Formula  Symmetry  System  experimental value  Theory  Remark  Result
trigonal Bi2 Li3 Sc1  P-3m1  -  -  DFT-r2SCAN  -  D(E) averaged from about 0.2 eV below to about 0.2 eV above EF 0.128 states/eV per atom; Hill-averaged shear modulus GH 30.97 GPa; Hill-averaged Young's modulus 74.86 GPa; C11 90.66 GPa; C12 21.27 GPa; C13 21.33 GPa
B2 CoGa  Pm-3m  at p = 6 GPa  -  DFT-HSE06  -  D(E) averaged from about 0.2 eV below to about 0.2 eV above EF 0.263 states/eV per atom; mean magnitude of the group velocity on the Fermi surface 6.206 10⁵ m/s
InBSb2  P-4m2  +0.8% uniaxial strain along [001]  -  DFT-HSE06  -  D(E) averaged from about 0.2 eV below to about 0.2 eV above EF 0.037 states/eV per atom
Nb2CrMn  Fm-3m  -  -  DFT-r2SCAN  -  D(E) averaged from about 0.2 eV below to about 0.2 eV above EF 0.824 states/eV per atom; Hill-averaged shear modulus GH 86.08 GPa; Hill-averaged Young's modulus 229.1 GPa; C11 417.1 GPa; C12 129.6 GPa; C44 60.27 GPa
tetragonal Ca2 Cu1 O4 Zn1  P4/mmm  -  -  DFT-PBEsol  -  D(E) averaged from about 0.2 eV below to about 0.2 eV above EF 0.088 states/eV per atom
Mg2RuGa3  R-3m  -3% biaxial strain in the (0001) plane  -  WC  -  D(E) averaged from about 0.2 eV below to about 0.2 eV above EF 0.366 states/eV per atom; strain energy per atom 18.32 meV per atom; average in-plane stress (tensile positive) -6.247 GPa
Cr2MoVN4  P3m1  +2.4% biaxial strain in the (0001) plane  -  DFT-r2SCAN  -  D(E) averaged from about 0.2 eV below to about 0.2 eV above EF 0.551 states/eV per atom; strain energy per atom 21.18 meV per atom; average in-plane stress (tensile positive) 15.63 GPa
trigonal Cd3 S1 Te2  P-3m1  with the lattice vectors of Ca3STe2  -  DFT-r2SCAN  -  D(E) averaged from about 0.2 eV below to about 0.2 eV above EF 0.287 states/eV per atom
tetragonal Fe1 Ni1 Pt2  P4/mmm  -  -  DFT (LDA)  -  D(E) averaged from about 0.2 eV below to about 0.2 eV above EF 1.044 states/eV per atom; mean magnitude of the group velocity on the Fermi surface 2.846 10⁵ m/s; spin polarization ratio near the Fermi energy -55.87 %; largest atomic spin magnetic moment 3.059 μ_B
YTi2N3  I4/mmm  at 6 GPa  -  DFT-PBEsol  -  D(E) averaged from about 0.2 eV below to about 0.2 eV above EF 0.385 states/eV per atom
tetragonal Ge1 Ni4 Si1  P4/mmm  -  -  DFT-PBEsol  doubtful  D(E) averaged from about 0.2 eV below to about 0.2 eV above EF 0.399 states/eV per atom
orthorhombic Au2 Cs1 F3  Immm  -  -  vdW-DF3-opt2  -  D(E) averaged from about 0.2 eV below to about 0.2 eV above EF 0.315 states/eV per atom
trigonal Cu2 Ge2 La1 Y1  P-3m1  -  -  r²SCAN+D3(BJ)+SOC  -  D(E) averaged from about 0.2 eV below to about 0.2 eV above EF 0.258 states/eV per atom
tetragonal Al4 Cu1 Pd2  P4/mmm  -  -  DFT-HSE06  -  D(E) averaged from about 0.2 eV below to about 0.2 eV above EF 0.263 states/eV per atom
cubic Ca1 Lu1 Zn4  F-43m  -  -  DFT-HSE06  -  D(E) averaged from about 0.2 eV below to about 0.2 eV above EF 0.327 states/eV per atom
tetragonal Au1 Mg1 P1  P4/nmm  -  -  DFT (LDA)  -  D(E) averaged from about 0.2 eV below to about 0.2 eV above EF 0.123 states/eV per atom
Mo2CuRh  I4/mmm  -  -  DFT-PBEsol  -  D(E) averaged from about 0.2 eV below to about 0.2 eV above EF 1.125 states/eV per atom; mean magnitude of the group velocity on the Fermi surface 3.321 10⁵ m/s; Hill-averaged shear modulus GH 68.33 GPa; Hill-averaged Young's modulus 188.3 GPa; C11 298.8 GPa; C12 285.4 GPa
cubic Co2 Ge1 Mn1  Fm-3m  -1.5% (001) biaxial strain  unstrained Co2 Ge1 Mn1 (Fm-3m): ordered moment = 3.25 μB (for Mn, XMCD)  DFT (LDA)  -  D(E) averaged from about 0.2 eV below to about 0.2 eV above EF 0.379 states/eV per atom; mean magnitude of the group velocity on the Fermi surface 4.397 10⁵ m/s; spin polarization ratio near the Fermi energy 66.93 %; largest atomic spin magnetic moment 2.862 μ_B
rhombohedral Al1 As1 B3 Sb3  R3m  with the lattice vectors of B3AlPSb3  -  DFT-PBEsol  -  D(E) averaged from about 0.2 eV below to about 0.2 eV above EF 0.229 states/eV per atom
cubic Cu1 Pd2 Zn1  Fm-3m  -  -  HISS+SOC  -  D(E) averaged from about 0.2 eV below to about 0.2 eV above EF 0.117 states/eV per atom
InGa3NAs3  Pm  -  -  HSEsol  -  D(E) averaged from about 0.2 eV below to about 0.2 eV above EF 0.016 states/eV per atom
tetragonal Ag1 Rh5  P4/mmm  at p = 4 GPa  -  DFT-HSE06  -  D(E) averaged from about 0.2 eV below to about 0.2 eV above EF 0.850 states/eV per atom
hexagonal B2 Ba1 Rh3  P6/mmm  -  -  PBEsol+SOC  -  D(E) averaged from about 0.2 eV below to about 0.2 eV above EF 0.311 states/eV per atom
cubic Au1 Ga1 Li2  F-43m  -  -  DFT-HSE06  -  D(E) averaged from about 0.2 eV below to about 0.2 eV above EF 0.258 states/eV per atom; mean magnitude of the group velocity on the Fermi surface 12.05 10⁵ m/s